Computed values

SCAN+rVV10 run on Cu2HgGeSTe3 in Cm, (010)-oriented surface, t_film = 12.7 Å finished: EA = 4.96 eV
DFT (LDA) run on Ti2C in R-3m, N substituting for C, 1 in 12 finished: average DOS within approximately ±0.4 eV of the Fermi level = 0.679 states/eV per atom
DFT-r2SCAN run on intermetallic Sc3IrGa5 in P-62m, (10-10)-oriented surface, t_film = 17.1 Å finished: vacuum work function = 3.69 eV
DFT-HSE06 run on aluminum zirconium titanium oxide (Al4ZrTi2O12) in R-3 finished: volume = 9.7 A^3/atom
TASK run on magnesium zinc cadmium sulfide (Mg2ZnCdS4) in Cm finished: calculated Eg = 4.11 eV
SevenNet-0 (machine-learned potential) run on strontium tin oxide (Sr3Sn2O7) in Cmcm finished: formation energy from the elements = -2.36 eV/atom
DFT (LDA) run on chromium manganese silicide (CrMn2Si) in Fm-3m, Cd replacing Mn (Cd_Mn), 1-in-16 replacement finished: average DOS within approximately ±0.4 eV of the Fermi level = 0.922 states/eV per atom
DFT-HSE06 run on potassium sodium gold phosphide (KNa2Au3P2) in R-3m finished: volume = 23.7 A^3/atom
DFT-HSE06 run on calcium ruthenium phosphide (CaRu6P4) in P-6m2, Se replacing P (Se_P) (9-fold site), 1-in-12 replacement finished: substitution energy = 2.16 eV
vdW-DF-cx run on Ta2O5 in Cmmm finished: calculated maximum bandgap in the neighbourhood of the Fermi energy = 2.201 eV, calculated highest occupied to lowest unoccupied eigenvalue gap = 2.201 eV; vs measured: Ta2O5 (phase not stated): band gap 4.0 eV (approximate)
r²SCAN+D4 run on Ca10N4SeS3 in P1 (remark: doubtful) finished: orientationally averaged effective hole mass (harmonic average) = 1.730 mₑ
DFT-HSE06 run on MgCd2Se3 in P-3m1 finished: volume = 22.2 A^3/atom
TM run on ordered In0.5Ga0.5N in Pc, As replacing N (As_N) (site 3 of 4), 1-in-16 replacement (remark: doubtful: it includes the strain energy of another functional's geometry) finished: substitution energy = 1.46 eV
DFT-r2SCAN run on Ti4N2AsSb in P-6m2, Si replacing As (Si_As), 1-in-4 replacement finished: substitution energy = 1.08 eV
DFT-HSE06 run on potassium lanthanum sulfide (KLaS2) in R-3m finished: volume = 29.2 A^3/atom; vs measured: volume 28.79 Å³/atom (300 K, diffraction)
DFT-HSE06 run on intermetallic MgMoRh2 in P4/mmm, neutral Mg antisite on the Mo site (Mg_Mo), 32-site supercell finished: average DOS within approximately ±0.4 eV of the Fermi level = 0.465 states/eV per atom
DFT-PBEsol run on Zr7C2N5 in P-1, neutral H in an interstitial position (H_i), 28-site supercell finished: average DOS within approximately ±0.4 eV of the Fermi level = 0.285 states/eV per atom
DFT (LDA) run on Ge5Si in P-1, Ga replacing Ge (Ga_Ge) (site 5 of 5), 1-in-20 replacement finished: substitution energy = 0.16 eV
DFT-r2SCAN run on yttrium palladium zinc germanide (Y3PdZn3Ge2) in P-62m finished: average DOS within approximately ±0.2 eV of the Fermi level = 0.354 states/eV per atom
r²SCAN+D3(BJ)-ATM run on intermetallic Mg5Bi in R32, (10-10)-oriented surface, t_film = 6.4 Å finished: calculated Eg = 0.00 eV
DFT-r2SCAN run on ordered Rb0.5Li0.5Cl in P4/nmm, (100)-oriented surface, t_film = 7.1 Å finished: calculated smallest valence-to-conduction band gap at the same k-point = 5.541 eV
DFT-r2SCAN run on ordered Rb0.5K0.5Cl in Fm-3m finished: orientationally averaged effective hole mass (harmonic average) = 1.448 mₑ
DFT-HSE06 run on Sr2In3 in C2/m finished: average DOS within approximately ±0.4 eV of the Fermi level = 0.597 states/eV per atom
DFT-r2SCAN run on HfCuGeSi in P4/nmm, (101) surface, 10.3 Å film finished: average nearest-neighbor distance = 2.494 angstrom, film thickness measured between the outermost atomic centers = 9.506 angstrom, minimum nearest-neighbour distance = 2.236 angstrom